Simulation summary

NbTe3 in Cmcm
functional: rev-vdW-DF2
net magnetization: 0.00 μB per atom

C14 FeBe2 in P63/mmc
functional: PBE
V/N: 8.5 Å³ per atom
observed: volume 8.84 Å³/atom (diffraction)

cubic Sr3In2Si3O12 in Ia-3d
functional: r²SCAN
net magnetization: 0.00 μB per atom

trigonal sodium lithium thorium nitride (NaLiThN2) in P-3m1
functional: DD-r2SCANH with spin-orbit coupling
DD-r²SCANH Eg(min. direct) − Eg(fundamental): 0.07 eV

RbCaSb in P4/nmm, start: HSE06
functional: G0W0 from HSE06
minimum direct G0W0 band gap (HSE06 starting point): 2.96 eV
Eg^dir − Eg (HSE06+G0W0): 0.14 eV

rhombohedral cobalt technetium oxide (CoTcO3) in R3
functional: r²SCAN
V/N: 10.6 Å³ per atom

orthorhombic AlAsO4 in Cmmm
functional: PBE
G: 137 GPa
E: 334 GPa

Ca4NiO5 in R-3m
functional: r2SCAN+U
V/N: 12.7 Å³ per atom

hexagonal Eu(OH)Cl in P63mc
functional: PBE
formation enthalpy: -2.09 eV/atom

monoclinic Ni3Fe3Se5S3 in Pm
functional: r²SCAN
net magnetization: 0.01 μB per atom

LiFe2F6 in P42nm
functional: r2SCAN+U
density ρ: 3.82 g/cm³
energy relative to the most stable decomposition products: -11 meV per atom

cubic intermetallic CuBe in Pm-3m, wavelength: 633, thickness: 10
functional: r2SCAN+rVV10
minimum plasma frequency over polarization directions: 9.75 eV
spectral width of the transparent region above the lowest plasmon frequency: 0.00 eV
reflectance (633 nm): 96 %
plasmonic figure of merit −ε′/ε″ at 633 nm: 12.17
color coordinate L*: 98
a*: -3

trigonal Lu2SbO3Br3 in P-3m1
functional: HSE06
calculated smallest valence-to-conduction band separation at the same k-point: 2.70 eV

triclinic YWO4Br in P-1
functional: r2SCAN+rVV10
bulk modulus B0: 47 GPa

orthorhombic lanthanum hafnium nitride (LaHf3N5) in Cmcm
functional: PBE
density ρ: 10.31 g/cm³
energy relative to the most stable decomposition products: -93 meV per atom
cohesion energy: 7.15 eV/atom

orthorhombic actinium platinum germanide (AcPtGe2) in Cmcm
functional: r²SCAN
net magnetization: 0.00 μB per atom